DFT results

Bi3Cd2Mg2Cs (P4mm) / PET-OMat-S (machine-learned potential) / mean atomic volume: 35.4 A^3/atom
TiSiC2 (R3m), under an applied pressure of 3 GPa / r²SCAN / mean atomic volume: 11.5 A^3/atom
BiLaO3 (R-3), under an applied pressure of 2 GPa / PET-MAD-S 1.6 (machine-learned potential) / mean atomic volume: 16.4 A^3/atom
ZnEu (P4/mmm) / LDA+U / mean atomic volume: 24.5 A^3/atom [lab value: ZnEu (Pm-3m): volume = 27.61 Å³/atom (diffraction)]
MgSrO4 (C2) / r²SCAN / mean atomic volume: 12.2 A^3/atom
BeHg4S4Te (Imm2) / r²SCAN / mean atomic volume: 25.0 A^3/atom
PbZnCu2Se4 (I-4) / r²SCAN / mean atomic volume: 23.9 A^3/atom
InAsS (P21/m), +2.4% [100] uniaxial strain / PBEsol / mean atomic volume: 21.6 A^3/atom
Ca3Sn2PbTe6 (C2/m) / r2SCAN0 / mean atomic volume: 32.7 A^3/atom
ZnRuAs (P4/nmm) / LDA / mean atomic volume: 15.3 A^3/atom
InGa4P4Sb (R3m) / PBEsol / mean atomic volume: 22.6 A^3/atom
RuZrSb (F-43m) / LDA / mean atomic volume: 20.2 A^3/atom